Computed values

Task: estimate the r²SCAN+rVV10 result for AcLa7O8Te2Se2 (space group Amm2).
Answer: calculated energy gap 2.68 eV

Task: estimate the GW (G₀W₀@r²SCAN) result for ScNb3O6 (space group P6322) (start: r²SCAN).
Answer: calculated energy gap 2.04 eV

Task: estimate the revTPSS result for Sc7Se3S5 (space group R3m).
Answer: calculated energy gap 0.00 eV

Q: What does DFT-r2SCAN give for Pd7Ga2O10 (palladium gallium oxide) (space group C2/m)?
A: The calculated energy gap is 0.00 eV.

Q: What does DFT-r2SCAN give for tricobalt boride (space group Pnma)?
A: The calculated energy gap is 0.00 eV.
Measurements on it find a band gap of 0 eV (a metal, no gap).

Q: What does DFT-HSE06 give for Lu2ZnS4 (lutetium zinc sulfide) (space group Fd-3m)?
A: The calculated energy gap is 1.65 eV.
As measured, Lu2ZnS4 (olivine type, Pnma) has a band gap of 3.7 eV.

Q: What does DFT-r2SCAN give for AlSi7C8 (space group F-43m)?
A: The calculated energy gap is 0.00 eV.

Task: estimate the DFT-HSE06 result for Ba2TbInSe5 (barium terbium indium selenide) (space group Cmc2_1) (remark: 4f levels left out).
Answer: calculated energy gap 2.03 eV

Task: estimate the DFT-HSE06 result for LiGaO2 (space group Cm).
Answer: calculated energy gap 3.42 eV
When LiGaO2 (Pna21) is measured, the band gap is 5.6 eV (powder, optical band gap).

Q: What does DD-RSH-CAM with spin-orbit coupling give for RbLaIn4I8 (rubidium lanthanum indium iodide) (space group Pnnm)?
A: The calculated energy gap is 2.71 eV.

Q: What does DD-r²SCANH with spin-orbit coupling give for BiScO4 (bismuth scandium oxide) (space group Cmmm)?
A: The calculated energy gap is 2.33 eV.

Q: What does DFT-r2SCAN give for LuYO3 (lutetium yttrium oxide) (space group P6_3cm)?
A: The calculated energy gap is 3.66 eV.